Simulation summary

formula	space group	system	theory	volume [A^3/atom]	measured
NaCl-type tin telluride	-	ε_[111] = +1.5%, uniaxial	DFT-LDA	31.1	unstrained SnTe (Fm-3m): volume = 31.45 Å³/atom (diffraction)
Sc₃Sb₂Te	No. 194	-	MACE-MPA-0 (machine-learned potential)	25.7	-
titanium nickel silicide (TiNi₂Si₃)	No. 160	pressure: 3 GPa	r²SCAN	13.4	-
tungsten molybdenum oxide (W₃MoO₁₂)	No. 107	-	r²SCAN	14.0	-